Computed values

Li4UO5 (I4/m); SevenNet-0+D3(BJ) (machine-learned potential); atomic volume: 9.8 Å³/atom
orthorhombic Br₂Ca (Pnma); r²SCAN+rVV10+SOC; atomic volume: 32.4 Å³/atom [experimental value: Br2Ca (Pnnm): volume 32.74 Å³/atom (diffraction)]
cubic Au₃V (Pm3̄m); DFT-PBEsol; atomic volume: 16.6 Å³/atom
monoclinic Ca₂O₈Si₃ (C2/m), ε_biax = +1% in the (001) plane; TM; atomic volume: 10.6 Å³/atom
monoclinic Pt₂Se₆Zr (C2/m), under biaxial strain of +2.4% in the (001) plane, other dimensions fixed; rev-vdW-DF2; ΔE vs. the undeformed cell: 7.991 meV/atom; average in-plane stress (σxx + σyy)/2 (tensile > 0): 2.298 GPa
monoclinic As₂GeMg₂P₂Si (C2), C2 chemical order, 50% hetero-pairs; DFT-HSE06; formation energy per atom: -0.40 eV per atom
Cu5GaAl4 (P4/mmm); DFT-r2SCAN; atomic volume: 13.1 Å³/atom
rhombohedral Bi₂Te₃ (R3̄c); DFT-HSE06; calculated bandgap: 0.85 eV [experimental value: Bi2Te3 (Sb2Te3 type): band gap 0.13 eV (single crystal, 290 K, indirect, nearly intrinsic crystal, optical transmission)]